LiLa₄AuO₈ (Cmmm, orthorhombic); PBEsol; average volume per atom: 14.4 Å3/atom [experiment: volume 14.80 Å³/atom (diffraction)]